* Ba3In2O6 [I4/mmm]: DFT (r2SCAN) volume 17 A^3/atom [observed: volume 17.29 Å³/atom (diffraction)]
* Hg3ZnTe4 [I-42m], temperature: 300: Boltzmann equation in PET-MAD, on a structure that the potential relaxed and DFT didn't wave-like tunneling fraction of κ_L at 300 K from the Boltzmann transport equation with a machine learning potential 7.52 %, MLIP-BTE ratio of four-phonon to total scattering for heat-conducting modes at T = 300 K 34.6 %, MFP below which phonons contribute 50% of κ_lat at 300 K (ML potential, BTE) 95.6 nm, κ_lat (a axis, 300 K, MLIP-BTE) 1.08 W m-1 K-1, phononic thermal conductivity κ_ph parallel to the crystallographic b axis at 300 K from the BTE with a machine learning potential (MLP) 1.08 W m-1 K-1, κ_L,c(300 K) from MLIP + phonon BTE 1.02 W m-1 K-1
* MgAl2Si2 [P-3m1]: DFT (r2SCAN) shear modulus G 38 GPa, Young's modulus (Y) 97 GPa
* γ-CuMoO4 [P-1]: r2SCAN+U computed E_g^dir 2.11 eV